{"formula": "MgZn3O4", "sg": "P-43m, No. 215", "case": "at a pressure of 8 GPa", "xc": "DD-r²SCANH", "computed min. direct gap [eV]": 4.069, "experimental value": "MgZn3O4 (alloy, P63mc): band gap = 3.83 eV (film, optical absorption)"}
{"formula": "Sr4BiTe2Br", "sg": "I4/mmm, No. 139", "xc": "r²SCAN+D4", "static dielectric constant κ": 11.8}
{"formula": "InGeCrF6", "sg": "P3, No. 143", "xc": "rVV10", "mass per unit volume [g/cc]": 3.985, "mean nearest-neighbour (NN) spacing [Å]": 2.012, "cell length a [Å]": 5.702}
{"formula": "Ti2Sn2Te3SSe4", "sg": "P1, No. 1", "case": "under +1.2% shear between [010] and [001]", "xc": "DFT (r2SCAN)", "remark": "without LO-TO splitting", "highest-frequency Γ mode without LO–TO splitting [cm⁻¹]": 404}
{"formula": "CdZr3N4", "sg": "I4/mmm", "xc": "r²SCAN+D3(BJ)+SOC", "heat of formation [eV/atom]": -1.43}
{"formula": "Ca2AuCu", "sg": "Amm2, No. 38", "xc": "PET-MAD-S 1.6 (machine-learned potential)", "V/N [Å3/atom]": 24.4}
{"formula": "Ag2Zn2In2Se3S3", "sg": "P1, No. 1", "xc": "r²SCANh", "V/N [Å3/atom]": 24.3}
{"formula": "Mg2HgSTe2", "sg": "Imm2, No. 44", "xc": "GW (G0W0 from HSE06)", "computed min. direct gap [eV]": 2.236}